First-principles data

| Crystal | Space group | Case | Theory | Remark | Result | measured |
|---|---|---|---|---|---|---|
| K5NBr2 | P4/mmm | - | revPBE | doubtful | D(E) averaged from about 0.2 eV below to about 0.2 eV above EF 0.187 states/eV per atom | - |
| In8Te2Se5S | - | free-standing 2D crystal | DFT (PBEsol) | - | EA 4.30 eV | - |
| Nb2CoAlS2 | Pm | - | PET-OMat-S (machine-learned potential) | - | ΔHf -0.61 eV per atom | - |
| Ge2Sb2Te5 | P1 | - | PBEsol0 | - | calculated electronic band gap 0.93 eV | Ge2Sb2Te5 (amorphous): optical gap = 0.7 eV (optical absorption) |
| GeSi2N4 | P21/m | biaxial ε∥ = -0.8%, (001) plane | GFN1-xTB (tight binding) | - | cell volume per atom 11.7 Å³ per atom | - |
| SrBr2 | Fm-3m | on the lattice of SrCl2 | PW91 | - | bulk modulus 61 GPa | - |
| CoPtNi2Si4 | Pm | - | r2SCAN meta-GGA | - | ΔHf -0.52 eV per atom | - |
| Hf2N2S | P63/mmc | - | DFT (PBEsol) | - | static dielectric constant ε0 20.5 | - |
| Sn5MgO6 | Pm | - | PBE+D3(BJ) | - | ΔHf -1.52 eV per atom | - |
| B2 RuAl | Pm-3m | - | DFT (PBE) | - | cell volume per atom 13.6 Å³ per atom | volume = 13.39 Å³/atom (diffraction) |
| CdHgS2 | P3m1 | biaxial ε∥ = -3.6%, (10-10) plane | DFT (PBEsol) | doubtful: the gap is so narrow that the bands may be crossed or inverted | calculated smallest direct gap 0.064 eV | - |
| CsCl-type LiAg | Pm-3m | - | DFT (PBE) | - | D(E) averaged from about 0.2 eV below to about 0.2 eV above EF 0.295 states/eV per atom; average vF 10.09 10⁵ m/s; Drude ħω_p (rms average over x, y and z) 7.362 eV; directionally averaged resistivity–mean free path product 10.17 10⁻¹⁶ Ω m² | - |
| alpha-Ga2O3 | R-3c | +1% [0001] uniaxial strain | PET-OMAD-S (machine-learned potential) | - | strain-induced change in total energy 0.840 meV atom⁻¹; axial stress under uniaxial loading (tensile positive) 2.712 GPa | - |
| body-centered cubic Ti | - | - | revPBE | - | D(E) averaged from about 0.2 eV below to about 0.2 eV above EF 2.402 states/eV per atom; average vF 2.829 10⁵ m/s | - |
| NbWS4 | P-6m2 | +2% strain along [11-20], no Poisson relaxation | PBE+D3(BJ) | - | mean nearest-neighbour (NN) spacing 2.434 Å; min. Nb–1NN distance 2.450 Å; maximum first-shell Nb–neighbour separation r_max 2.460 Å | - |
| CoAuTl2Al2 | R-3m | - | MACE-MPA-0 (machine-learned potential) | - | ΔHf -0.03 eV per atom | - |
| MnFeP2 | Cm | - | PET-OMat-S (machine-learned potential) | - | VRH shear modulus G 101.0 GPa; modulus of elasticity (Hill average) 250.5 GPa; highest Γ-point phonon frequency of the simulation cell 421.3 cm⁻¹; ΔE vs. Pmn21 order -3.274 meV atom⁻¹ | - |
| BiSbTe3 | Cm | Cm configuration, 56% heteroatomic pairs | PBE+D3(BJ) | - | cell volume per atom 32.6 Å³ per atom | - |
| KMgScN2 | P-4m2 | +1.6% [001] uniaxial strain | PET-OMAD-S+D3(BJ) (machine-learned potential) | - | lowest zone-centre optic mode frequency (negative when imaginary) 49.60 cm⁻¹ | - |
| Sc3InN4 | C2/m | +2.25% biaxial strain in the (001) plane | HSEsol | - | calculated electronic band gap 1.96 eV | - |
| W2C | P-31m | - | DFT (PBEsol) | - | D(E) averaged from about 0.2 eV below to about 0.2 eV above EF 0.564 states/eV per atom | - |
| Te | Pm-3m | - | DFT-LDA | - | bulk modulus 61 GPa | Te (P3121): bulk modulus = 23.3 GPa (298 K) |
| B3N2As | P-6m2 | - | HSEsol | - | calculated electronic band gap 0.32 eV | - |
| Ge5SiN8 | F-43m | +3% biaxial strain in the (111) plane | PET-MAD-S 1.6 (machine-learned potential) | - | cell volume per atom 10.1 Å³ per atom | - |
| SnGe | R-3m | biaxial ε∥ = +3%, (0001) plane | r2SCAN meta-GGA | - | D(E) averaged from about 0.2 eV below to about 0.2 eV above EF 0.153 states/eV per atom; average vF 4.716 10⁵ m/s; strain-induced change in total energy 15.23 meV atom⁻¹; average in-plane stress (tensile positive) 2.776 GPa | - |
| TaSF2 | P4/mmm | +2% (001) biaxial strain, out-of-plane dimension fixed | DFT (PBEsol) | doubtful | strain-induced change in total energy 12.51 meV atom⁻¹ | - |
| As2Se3 | P21/c | - | PBE+D3 | - | ΔHf -0.10 eV per atom | formation enthalpy = -85.9 kJ/mol (at 298 K, by fluorine combustion calorimetry) |
| KLaO2 | R-3m | - | PET-OMat-S (machine-learned potential) | - | cell volume per atom 19.0 Å³ per atom | volume = 18.49 Å³/atom (diffraction) |
| ZnHgI4 | P-4m2 | - | r²SCAN+rVV10 | - | electron effective mass 0.26 m0 | - |
| GaScCl6 | R3 | - | PBE+D3(BJ) | - | calculated electronic band gap 3.24 eV | - |
| AlCo | P-6m2 | - | DFT (PBEsol) | - | cell volume per atom 11.9 Å³ per atom | - |
| HfZrSn2Se8 | - | free-standing 2D crystal, uniaxially strained by +2.4% along a shortest lattice vector | DFT (PBEsol) | - | strain-induced change in total energy 4.195 meV atom⁻¹; uniaxial membrane stress (negative in compression) 1.196 N/m | - |